Simulation summary

Formula & Symmetry & Case & Functional & Remark & Result & expt. \\
\hline
MgCu2SiSe4 & I-42m & - & r2SCAN0 & - & computed lowest direct bandgap 3.044 eV & - \\
ScPb & Pnma, No. 62 & - & LDA (VWN) & - & computed electronic band gap 0.0 eV & - \\
Mg4HgPbSe4Te2 & Cm & +3% biaxial strain in the (010) plane & DFT (PBEsol) & - & computed lowest direct bandgap 1.226 eV & - \\
Y2Pd5Si2 & P4/mmm & - & SevenNet-l3i5 (machine-learned potential) & - & formation energy from the elements -0.9 eV atom⁻¹ & - \\
Co$_{13}$Sn$_3$ & Pm-3m, No. 221 & - & OFR2 & - & net magnetic moment μ 1.3 μB per atom & - \\
NaNbWO$_6$ & P-42$_1$m, No. 113 & - & DFT (PBEsol) & doubtful & electron band mass 0.85 m_0 & - \\
CaZn$_7$O$_8$ & P3m1, No. 156 & - & MACE-MPA-0+D3(BJ) (machine-learned potential) & - & V/N 13 Å3/atom & - \\
BaSe2Mo2O11 & Cmc21 & - & DFT (r2SCAN) & - & computed electronic band gap 2.8 eV & - \\
SnPt$_2$Se$_6$ & C2/m, No. 12 & -0.5% uniaxial strain along [010] & HSE06+D3(BJ) & - & computed electronic band gap 1.0 eV & - \\
EuAgTeF & P4/nmm & - & DFT (PBEsol) & - & V/N 21 Å3/atom & - \\
USb$_2$O$_6$ & P-3m1, No. 164 & - & DFT (PBEsol) & - & V/N 13 Å3/atom & USb2O6 (C2/m): volume 14.96 Å³/atom (diffraction) \\
W2MoS2Se2Te2 & P3m1 & -1.5% biaxial strain in the (0001) plane & r2SCAN+D3(BJ) & - & V/N 21 Å3/atom & - \\
chalcopyrite silver indium ditelluride & - & - & DFT (r2SCAN) & - & computed electronic band gap 0.5 eV & band gap 1.0 eV (bulk) \\
Mg$_2$CdZnTe$_4$ & Cm, No. 8 & - & HLE17 & - & hole conductivity effective mass (directional harmonic mean) 0.554 m_0 & - \\
potassium hexafluoroiridate(IV) & P-3m1, No. 164 & - & LAK & - & D(E) averaged from about 0.2 eV below to about 0.2 eV above E$_F$ 0.802 states/eV per atom; spin polarisation of the electronic states near the Fermi level -100 %; max. atomic spin moment m$_s$ 0.717 μ_B & - \\
Ga$_2$SbPAs$_2$ & Imm2, No. 44 & on the lattice of Ga2AlPAs2 & DFT (LDA) & - & D(E) averaged from about 0.2 eV below to about 0.2 eV above E$_F$ 0.402 states/eV per atom & - \\
MnPd & P4/mmm & at 12 GPa & WC & not the ground state & net magnetic moment μ 2.1 μB per atom & - \\
Zr$_2$Hf$_2$S$_7$Se & Cm, No. 8 & at 2 GPa & CAM-B3LYP & - & computed lowest direct bandgap 3.602 eV & - \\
Sc$_2$HfZr$_2$Co$_2$ & P1, No. 1 & +2% uniaxial strain along [100] & DFT (PBEsol) & doubtful: the average over energy may be far from the value at the Fermi level itself, and can even change the other way & D(E) averaged from about 0.4 eV below to about 0.4 eV above E$_F$ 1.133 states/eV per atom & - \\
4H-germanium & - & +3% shear strain between [11-20] and [1-100] & DFT (r2SCAN) & - & avg. NN distance r$_{NN}$ 2.442 Å; shortest Ge–neighbor distance in the first coordination shell 2.442 Å; largest Ge–ligand distance in the first coordination shell 2.474 Å & - \\
Sr$_2$LiAgIn$_4$Sn$_2$ & Amm2, No. 38 & - & hybrid DFT (HSE06) & - & V/N 27 Å3/atom & - \\
K2CO3 & P21/m & on the lattice of Ag2CO3 & DFT (PBEsol) & - & electron band mass 0.85 m_0 & - \\
CuBSi4N4 & P-43m & - & DFT (PBEsol) & doubtful: the gap is so narrow that the bands may be inverted & hole conductivity effective mass (directional harmonic mean) 1.174 m_0 & - \\
Ga$_2$SbAs & Cm, No. 8 & - & MS-PBEl & - & D(E) averaged from about 0.4 eV below to about 0.4 eV above E$_F$ 0.042 states/eV per atom & - \\